First-principles data

KCdInCl6 (P312) by PET-MAD-S 1.6+D3(BJ) (machine-learned potential) → bulk modulus B 20 GPa
BaScCuS3 (Cmcm) by GGA-PBEsol → mean atomic volume 21 A^3/atom
Pb2MgSe3 (Immm), (001) plane strained biaxially by +2% by LDA → mean atomic volume 26 A^3/atom
MgLaCuAsP (Cm) by PET-OMAD-S (machine-learned potential) → ΔEf -0.9 eV/atom
C2H6Cl2SO (P21) by HSE06+D3 → mean O-site bond distance (CN = 3) 2.125 Å
MgNbNi2 (Fm-3m) by PBEsol+SOC → density of states N(E) averaged over approximately EF ± 0.2 eV 0.977 states/eV per atom
TiCoIrCu (P4222), in the TiCoIrAl lattice by N12 → total magnetic moment per atom 0.1 Bohr magnetons per atom
Mg3Y3RhCuZn (P-62c) by r²SCAN → lattice parameter a 7.483 Å, lattice constant c 7.936 Å, mass per unit volume 4.931 g/cm³, mean nearest-neighbour distance 2.837 Å
Ni3AuIn2 (P6/mmm) by LDA → bulk modulus B 141 GPa
CH7F5N6O2S (P-1), at 1 GPa by rVV10 → mean atomic volume 9 A^3/atom [measured: CH7F5N6O2S (P-1) at ambient pressure: volume = 10.11 Å³/atom (293 K, diffraction)]
MnCo2InN (P4/mmm), -0.8% strain applied along the [001] axis by GGA-PBEsol → total magnetic moment per atom 0.6 Bohr magnetons per atom
CaCdPH (P63mc) by r²SCAN → CBM effective mass 0.46 m0
KNaCdSnS4 (C2) by PBE0 (remark: doubtful: the cells may differ in a second way, such as a distortion that only some of them made, so their differences needn't come from the stated change) → theoretical bandgap 2.9 eV
Ni2RuTaO6 (R3) by r²SCAN → spin polarization around the Fermi energy -99.86 %, largest atomic spin magnetic moment 1.629 μB
Ni2Ga2Se5 (P-3m1) by HSE → density of states N(E) averaged over approximately EF ± 0.2 eV 0.356 states/eV per atom
ZrAgSn (P-62m) by LDA → mean atomic volume 20 A^3/atom
K2H2Te (C2/c) by HSE → lattice parameter a 10.20 Å, b-axis lattice constant 5.783 Å, lattice constant c 10.07 Å, mass per unit volume 2.481 g/cm³, mean nearest-neighbour distance 2.349 Å, interaxial angle β in the conventional cell 110.6 deg
B2 TiPd, under an applied pressure of 7.5 GPa by MEAM (force field) → mean atomic volume 15 A^3/atom [measured: TiPd (Pm-3m) at ambient pressure: volume = 16.08 Å³/atom (diffraction)]
3R-copper indium oxide by vdW-DF-cx (remark: doubtful) → hole conductivity effective mass (directional harmonic mean) 3.454 m0
Co2Cu2NiAg (Amm2) by GGA-PBEsol → mean atomic volume 12 A^3/atom
MnHgF2 (C2/m), (001) plane strained biaxially by +2% by GGA-PBEsol → largest atomic spin magnetic moment 4.440 μB, strain energy 4.044 meV atom⁻¹, average in-plane stress (σxx + σyy)/2 (tensile > 0) 1.768 GPa
SrHfTeO6 (P312) by GGA-PBEsol (remark: without LO-TO splitting) → highest-frequency Γ mode without LO–TO splitting 673 cm⁻¹
YRuPO (P4/nmm) by GGA-PBEsol → density of states N(E) averaged over approximately EF ± 0.2 eV 0.319 states/eV per atom
C22H18N4O6S2 (P21/c) by LDA → hole conductivity effective mass (directional harmonic mean) 4.808 m0